DFT results

Compound	Symmetry	Case	Functional	Remark	Average volume per atom [Å3/atom]	experiment
Pt2Rh3Au4	Fmm2	-	HSE06	doubtful	16	-
orthorhombic MgZr₃N	Pmmm, #47	-	PET-OMAD-S (machine-learned potential)	-	18	-
TeSe3O	P1	-1% biaxial strain in the (010) plane	PBEsol	-	24	-
rhombohedral ordered InAs₀.₇₅Sb₀.₂₅	R3m, #160	-	r2SCAN	-	30	-
tetragonal Sc₂AsO₂	I4/mmm, #139	-	HSE06	-	15	-
orthorhombic Ca₆Pd₂SbAu₃	Immm, #71	-	r2SCAN	-	24	-
Ti3Cu	Fm-3m	-	r2SCAN	doubtful: the cells may be in different spin or electronic states, so their differences needn't come from the stated change	16	Ti3Cu (P4/mmm): volume 15.53 Å³/atom (diffraction)
tetragonal MgSnO₂	I4mm, #107	ε_biax = +1% in the (100) plane	r2SCAN+D3(BJ)	-	17	-
orthorhombic In₆PSb₅	C222, #21	-	r2SCAN	-	33	-
orthorhombic In₄GaP₄Bi	Imm2, #44	-	r2SCAN+SOC	-	27	-
orthorhombic Mg₂SnGeN₄	Pmn2₁, #31	-	PET-OMat-S (machine-learned potential)	-	13	-
In2Al5As4P3	R3m	-1% biaxial strain in the (0001) plane	PET-OMAD-S (machine-learned potential)	-	23	-